Relaxed structures from a DFT study of interstitial Zn in BN (F-43m)

They can include metastable forms and reference structures, such as a clean host or a free molecule. Learned potentials proposed many of the starting structures, and made any amorphous part.

A periodic cell (B64N64Zn, charge +1, net moment 1 μB), relaxed in r2SCAN:
129
Lattice="-7.2194 0 7.2194 0 7.2194 7.2194 -7.2194 7.2194 0" pbc="T T T"
B -1.805 0.019 1.813
B -3.601 1.827 1.825
B -5.417 3.624 1.799
N -2.707 2.73 2.714
N -4.499 4.502 2.67
N -6.324 6.334 2.665
N -8.153 8.137 2.682
B -5.371 5.418 3.415
B -3.615 0.014 3.614
B -5.415 1.811 3.616
B -1.815 1.829 3.61
B -3.597 3.612 3.62
B -7.261 7.266 3.577
N -6.509 8.315 4.327
N -4.501 2.707 4.519
N -2.688 4.506 4.52
N -4.441 6.157 4.461
N -8.169 6.333 4.511
N -9.932 8.14 4.514
N -8.159 9.982 4.51
N -6.283 4.468 4.553
B -5.799 5.798 5.034
B -5.416 0.014 5.421
B -7.222 1.811 5.422
B -9.037 3.625 5.42
B -1.804 3.625 5.422
B -10.838 5.432 5.419
B -3.545 5.365 5.438
B -9.051 7.246 5.42
B -1.806 7.23 5.425
Zn -5.392 7.57 5.445
B -10.822 9.029 5.427
B -7.268 9.092 5.376
B -5.38 3.548 5.458
B -7.421 5.421 5.469
N -6.317 2.707 6.334
N -8.166 4.503 6.336
N -9.935 6.337 6.323
N -2.705 6.327 6.326
N -11.732 8.135 6.324
N -8.12 8.135 6.306
N -9.918 9.929 6.328
N -6.313 9.948 6.316
N -8.123 11.746 6.322
N -4.486 4.481 6.35
N -6.375 6.156 6.392
N -4.304 8.323 6.533
B -7.223 0.014 7.221
B -9.013 1.828 7.236
B -10.824 3.647 7.233
B -7.218 3.613 7.24
B -12.638 5.432 7.218
B -9.047 5.439 7.239
B -10.833 7.237 7.226
B -7.241 7.249 7.235
B -12.631 9.028 7.236
B -9.02 9.036 7.229
B -10.807 10.814 7.25
B -7.219 10.843 7.219
B -9.02 12.643 7.229
B -5.399 5.365 7.292
B -3.562 7.26 7.276
B -5.371 9.094 7.277
N -8.121 2.73 8.127
N -9.925 4.542 8.131
N -6.314 4.506 8.148
N -11.733 6.336 8.12
N -8.124 6.338 8.126
N -4.51 6.328 8.13
N -13.542 8.14 8.122
N -9.926 8.134 8.128
N -6.307 8.135 8.118
N -11.727 9.93 8.136
N -8.118 9.937 8.126
N -9.921 11.738 8.134
N -6.322 11.745 8.119
N -8.126 13.549 8.12
N -2.671 8.139 8.164
N -4.507 9.983 8.165
B -7.228 1.829 9.022
B -9.023 3.634 9.033
B -5.415 3.625 9.033
B -10.818 5.439 9.01
B -7.218 5.433 9.037
B -12.638 7.247 9.005
B -9.025 7.241 9.033
B -5.413 7.23 9.031
B -10.828 9.036 9.036
B -7.223 9.036 9.028
B -9.025 10.836 9.031
B -10.827 12.643 9.036
B -7.232 12.646 9.002
N -8.127 4.541 9.927
N -9.929 6.338 9.931
N -6.317 6.333 9.931
N -11.749 8.136 9.935
N -8.122 8.135 9.933
N -4.514 8.138 9.929
N -9.928 9.936 9.935
N -6.318 9.944 9.933
N -13.544 9.982 9.895
N -11.732 11.746 9.933
N -8.122 11.748 9.932
N -9.934 13.549 9.929
B -7.229 3.646 10.828
B -9.019 5.433 10.838
B -5.415 5.431 10.836
B -10.824 7.247 10.817
B -7.219 7.232 10.837
B -9.029 9.035 10.835
B -12.681 9.093 10.789
B -10.837 10.842 10.837
B -7.246 10.825 10.811
B -9.054 12.645 10.824
N -8.124 6.333 11.737
N -9.937 8.134 11.748
N -6.319 8.136 11.736
N -11.738 9.948 11.742
N -8.122 9.944 11.735
N -9.936 11.746 11.734
N -13.54 11.752 11.733
N -11.734 13.554 11.736
B -7.221 5.43 12.64
B -12.637 10.851 12.639
B -10.778 9.094 12.687
N -8.126 8.139 13.54
N -9.89 9.984 13.548
N -11.732 11.753 13.542
N -13.539 13.553 13.538

A periodic cell (B64N64Zn, charge -1, net moment 1 μB), relaxed in r2SCAN with forces of up to 0.12 eV/Å left:
129
Lattice="-7.2194 0 7.2194 0 7.2194 7.2194 -7.2194 7.2194 0" pbc="T T T"
B 0 0.018 0.018
B -1.803 0.033 1.815
B -3.601 1.835 1.819
B -5.409 3.638 1.819
B -7.199 5.449 1.819
N -6.309 6.424 2.649
N -2.708 2.739 2.713
N -4.499 4.533 2.688
N -8.152 8.17 2.683
B -5.251 5.633 3.483
B -3.601 0.017 3.618
B -1.812 1.846 3.614
B -3.603 3.632 3.622
B -9.019 5.447 3.637
B -7.252 7.322 3.584
N -4.269 6.295 4.369
N -6.456 8.3 4.38
N -4.451 2.656 4.521
N -6.324 3.877 4.516
N -2.682 4.515 4.517
B -6.287 5.16 4.545
N -8.184 6.42 4.526
N -9.926 8.151 4.519
N -8.147 9.983 4.518
B -5.409 0.018 5.428
B -9.019 3.636 5.427
B -1.805 3.64 5.418
B -10.824 5.441 5.43
B -3.581 5.436 5.376
Zn -5.412 7.241 5.42
B -1.811 7.239 5.427
B -9.046 7.28 5.431
B -10.802 9.024 5.425
B -7.239 9.079 5.398
B -5.364 3.438 5.476
B -7.356 5.625 5.586
N -8.149 4.532 6.337
N -4.548 4.532 6.288
N -9.93 6.348 6.331
N -2.704 6.341 6.326
N -11.723 8.133 6.331
N -8.133 8.169 6.333
N -9.928 9.957 6.325
N -6.31 9.96 6.324
N -8.119 11.76 6.327
N -6.315 2.654 6.387
N -4.368 8.295 6.469
N -6.466 6.293 6.562
B -9.019 1.835 7.237
B -10.82 3.642 7.238
B -7.216 3.632 7.236
B -3.619 3.642 7.218
B -12.627 5.44 7.233
B -9.034 5.438 7.245
B -1.805 5.444 7.228
B -10.824 7.243 7.233
B -3.588 7.278 7.25
B -9.026 9.062 7.229
B -7.214 10.856 7.228
B -5.461 5.433 7.258
B -7.251 7.263 7.302
B -12.632 9.023 7.256
B -5.379 9.076 7.252
N -8.122 2.738 8.128
N -9.924 4.54 8.131
N -11.724 6.347 8.124
N -4.51 6.34 8.131
N -13.536 8.152 8.129
N -9.926 8.156 8.127
N -6.311 8.152 8.137
N -11.729 9.957 8.127
N -8.121 9.956 8.129
N -9.928 11.76 8.126
N -6.313 11.76 8.133
N -8.12 13.556 8.136
N -6.319 4.514 8.154
N -8.155 6.35 8.165
N -2.681 8.148 8.155
N -4.505 9.982 8.159
B -7.224 1.847 9.026
B -9.024 3.638 9.033
B -5.418 3.639 9.033
B -10.812 5.438 9.022
B -7.227 5.438 9.039
B -3.609 5.443 9.032
B -9.025 7.239 9.032
B -5.41 7.238 9.026
B -12.627 7.282 9.01
B -7.213 9.022 9.008
B -10.827 9.062 9.03
B -9.021 10.857 9.035
N -8.121 4.538 9.934
N -9.889 6.348 9.9
N -6.316 6.339 9.934
N -8.124 8.136 9.929
N -4.499 8.128 9.929
N -11.721 8.171 9.921
N -6.316 9.875 9.874
N -13.536 9.983 9.909
N -9.925 9.956 9.933
N -11.728 11.76 9.936
N -9.919 13.556 9.935
N -8.093 11.747 9.96
B -7.223 3.644 10.835
B -9.017 5.438 10.83
B -5.412 5.439 10.838
B -7.222 7.238 10.835
B -10.752 7.264 10.805
B -9.049 9.021 10.843
B -5.397 9.009 10.822
B -12.658 9.081 10.817
B -7.274 10.648 10.785
B -10.828 10.856 10.842
N -8.121 6.339 11.739
N -6.315 8.133 11.74
N -9.917 8.152 11.743
N -8.182 9.873 11.738
N -11.73 9.961 11.744
N -13.534 11.76 11.739
N -9.922 11.76 11.742
N -11.727 13.558 11.741
B -7.218 5.439 12.645
B -12.63 10.854 12.646
B -7.235 9.009 12.66
B -10.804 9.077 12.678
N -11.726 11.76 13.547
N -13.533 13.558 13.547
N -8.126 8.128 13.556
N -9.897 9.981 13.55
